According to PBE+D3(BJ), InGa3Te4 (space group P3m1) (biaxially strained by +3% in the (0001) plane) has a strain normal to the (0001) plane of -2.459 %. At the PBE level, Heusler Co2FeIn (space group Fm-3m) shows a mean Fermi velocity of 5.255 10⁵ m/s, a shear modulus (Hill average) of 64.06 GPa, a Young's modulus (Hill average) of 169.6 GPa, an elastic constant C11 of 210.4 GPa, an elastic constant C12 of 134.9 GPa and an elastic constant C44 of 91.31 GPa. At the r²SCAN level, alpha-Ge3N4 (biaxially strained by -1% in the (0001) plane) shows an energy relative to the unstrained cell of 3.260 meV/atom and a mean in-plane stress, positive in tension of -3.819 GPa. At the r2SCAN+rVV10 level, YScN2 (space group P3m1) shows a mean electron effective mass of 0.20 m_e. At the PBEsol level, InGa2Al3N6 (space group Pm) shows a calculated smallest direct gap of 1.817 eV. According to WC+SOC, face-centered cubic Ta has a density of states within about 0.2 eV of the Fermi level of 1.347 states/eV per atom and a mean Fermi velocity of 5.117 10⁵ m/s. At the r2SCANh level, Y3InN4 (space group Cmmm) shows a calculated smallest direct gap of 1.910 eV. According to PET-OMAD-S (machine-learned potential), AlW3 (space group R-3m) has a formation energy of 0.20 eV/atom. At the PBEsol level, MgZnPI (space group P3m1) (biaxially strained by +0.8% in the (0001) plane) shows a volume of 28.1 Å³/atom. According to PBE, Re3B (space group Cmcm) (+1% uniaxial strain along [100]) has a density of states within about 0.2 eV of the Fermi level of 0.570 states/eV per atom, an energy relative to the unstrained cell of 1.815 meV/atom and a uniaxial stress, positive in tension of 4.264 GPa. At the PBEsol level, MnZnO2 (space group P-6m2) (remark: not the ground state) shows a lattice constant a of 3.551 Å, a lattice constant c of 4.369 Å, a density of 5.301 g/cm³ and a mean distance to the nearest neighbour of 2.050 Å. According to PBE, SnGeO4 (space group I-4m2) (+1.2% uniaxial strain along [001]) has a calculated smallest direct gap of 1.447 eV. At the optB88-vdW level, RuFe (space group Cmmm) shows a net magnetic moment of 1.62 μB/atom. At the PBE level, SiGe7 (space group P-43m) shows a formation energy of 0.01 eV/atom. At the PBEsol level, cubic perovskite SrTiO3 (keeping the BaTiO3 lattice) (remark: without LO-TO splitting) shows a highest zone-center phonon frequency of 472 cm-1. Experimentally, unstrained SrTiO3 (cubic perovskite, Pm-3m) has a highest zone-centre phonon of 544 cm⁻¹ (single crystal, 300 K, infrared ellipsometry). At the rev-vdW-DF2 level, ZrMoSe4 (space group P-6m2) shows a formation energy of -0.88 eV/atom. According to PBE+U, La2Ti2O7 (space group Cmc21) (remark: doubtful) has a hole mass (harmonic mean over directions) of 3.964 m_e. According to HSEsol, rock-salt MgSe (space group Fm-3m) has a calculated smallest direct gap of 3.538 eV. Experimentally, MgSe (zinc blende, F-43m) has a band gap of 4.05 eV (300 K). At the PBEsol level, Pt2ZnSe3 (space group P-3m1) shows a formation energy of -0.39 eV/atom. According to PBE, YTaBr2Cl6 (space group P1) (remark: doubtful) has a hole mass (harmonic mean over directions) of 2.381 m_e. At the HSE06@PBE level, Ga3AlN4 (space group P3m1) shows a calculated band gap of 3.39 eV. Experimentally, Ga3AlN4 (alloy, P63mc) has a band gap of 3.95 eV (film, 106 nm, 300 K, spectroscopic ellipsometry). At the r2SCAN+rVV10 level, NbMoN2 (space group P-3m1) (+2% biaxial strain in the (0001) plane) shows a density of states within about 0.2 eV of the Fermi level of 0.411 states/eV per atom and a mean Fermi velocity of 5.689 10⁵ m/s. According to PBE, NaHgP (space group P4/nmm) has a bulk modulus of 41 GPa. At the PBEsol level, HfPdSiP (space group P4/nmm) shows a volume of 15.5 Å³/atom. According to rev-vdW-DF2, InScAsI (space group P-6m2) (at 1 GPa) has a change in volume of -6.711 %. At the LDA level, Ga3AlN3Sb (space group Pmm2) shows a formation energy of -0.47 eV/atom. At the HSE06@PBE level, Al2TaNbO8 (space group Pnc2) (biaxially strained by +0.75% in the (100) plane) shows a calculated smallest direct gap of 5.016 eV. At the PBE level, karrooite (MgTi2O5) (space group Cmcm) (+2% biaxial strain in the (100) plane, other dimensions held) (remark: doubtful) shows a hole mass (harmonic mean over directions) of 1.141 m_e. At the PBE level, TaNbCo6 (space group P-6m2) (-0.75% [11-20] uniaxial strain) shows a density of states within about 0.2 eV of the Fermi level of 0.984 states/eV per atom, an energy relative to the unstrained cell of 0.733 meV/atom and a uniaxial stress, positive in tension of -2.493 GPa. According to PBE, Lu2Ni2In (space group P4/mbm) has a net magnetic moment of 0.00 μB/atom. According to PBE, a 2D form of As2Sb2STe5 (remark: doubtful) has an ionization energy of 5.20 eV. According to MACE-MPA-0 (machine-learned potential), TaZrSi2 (space group R-3m) has a volume of 17.9 Å³/atom.